Simulation summary

tetragonal RbCuCl2F [I4/mcm, #140]
functional: hybrid DFT (HSE06)
calculated least direct gap: 3.42 eV

hexagonal TmPt2B [P6222, #180]
functional: DFT-PBE
density: 14.65 g/cm³
energy above competing phases: -70 meV/atom
states at Fermi level: 0.21 per eV per atom

orthorhombic Yb3O4Br [Cmcm, #63]
functional: the free ion's multiplets
free f ion's effective moment at 300 K: 4.5 μB

trigonal Rb2CuInCl6 [P-3m1, #164]
functional: r²SCAN+rVV10
density: 3.60 g/cm³
energy above competing phases: 37 meV/atom
cohesive energy: 3.28 eV/atom

orthorhombic GaCrSe3 [Fddd, #70]
functional: DFT-PBE
largest atomic moment: 2.73 μB
magnetisation: 0.00 T
lead of parallel spins over the best other order: -2 meV per magnetic atom

tetragonal YAlC [P4/nmm, #129]
functional: DFT (r2SCAN)
volume: 16.8 Å³ per atom

NdNi2Si2 [I4/mmm]
functional: DFT (r2SCAN)
energy of formation: -0.82 eV per atom

delafossite CuCoO2
functional: DFT-PBE
density: 6.34 g/cm³
energy above competing phases: -35 meV/atom
cohesive energy: 4.57 eV/atom

zinc-blende ZnS [F-43m]
functional: r²SCANh
calculated band gap: 3.37 eV
measured: band gap 3.68 eV (zinc blende, direct, bulk)

orthorhombic CoICl [Pna21, #33]
functional: r²SCAN+U
calculated band gap: 2.49 eV

wurtzite HgTe [P63mc, #186]
functional: r²SCAN+rVV10
volume: 34.8 Å³ per atom
measured: HgTe (F-43m): volume 33.85 Å³/atom (diffraction)

trigonal RbMnReCl7 [P3m1, #156]
functional: DFT (r2SCAN)
magnetisation μ0M in r2SCAN: 0.00 T

moctezumite (PbUTe2O8)
functional: r²SCAN+rVV10
volume: 15.4 Å³ per atom
measured: volume 15.80 Å³/atom (diffraction)

AuOCl [R-3]
functional: DFT (r2SCAN)
energy of formation: -0.29 eV per atom

cubic FeZn3 [Pm-3m, #221], double counting: fixed, kelvin: 600
functional: PBEsol+DMFT at 600 K with a fixed double counting, paramagnetic
paramagnet's gap by DMFT: 0.0 eV
mass enhancement by DMFT: 4.6
electronic heat capacity coefficient γ by DMFT, per formula unit: 72.1 mJ/(mol K²)
paramagnet's largest lasting local moment along one axis by DMFT: 1.5 μB
largest instantaneous local moment along one axis by DMFT: 2.02 μB

trigonal BaGa2H2 [P-3m1, #164]
functional: hybrid DFT (HSE06)
calculated band gap: 0.00 eV

cubic Cs2NaTlF6 [Fm-3m, #225]
functional: hybrid DFT (HSE06)
calculated least direct gap: 5.72 eV

orthorhombic LiMn6Ga2Ge4 [Amm2, #38]
functional: DFT (r2SCAN)
net moment: 0.00 μB per atom

orthorhombic RbPb2ClF4 [Amm2, #38]
functional: HSEsol
net moment: 0.00 μB per atom

BaCdS2 [Pnma]
functional: DFT (r2SCAN)
bulk modulus: 32 GPa

hexagonal BaZnOSe [P63mc, #186]
functional: DFT (r2SCAN)
calculated least direct gap: 2.52 eV

HfNbV4 [R-3m]
functional: DFT-PBE
density: 8.35 g/cm³
energy above competing phases: 20 meV/atom
cohesive energy: 5.83 eV/atom
states at Fermi level: 2.18 per eV per atom

Ag2Se [P63/m]
functional: DFT (r2SCAN)
density: 5.71 g/cm³
energy above competing phases: 77 meV/atom
cohesive energy: 2.81 eV/atom
measured: Ag2Se (P212121): cohesive energy 2.91 eV per atom (heats of formation); Ag2Se (α, orthorhombic, P212121): density 8.24 g/cm³ (X-ray)

monoclinic PdBr2 [C2/c, #15]
functional: G0W0 from r²SCAN (with r²SCAN's spin-orbit coupling added)
calculated least direct gap by G0W0 with spin-orbit coupling: 2.41 eV
calculated excess of the least direct gap over the band gap by G0W0 with spin-orbit coupling: 0.35 eV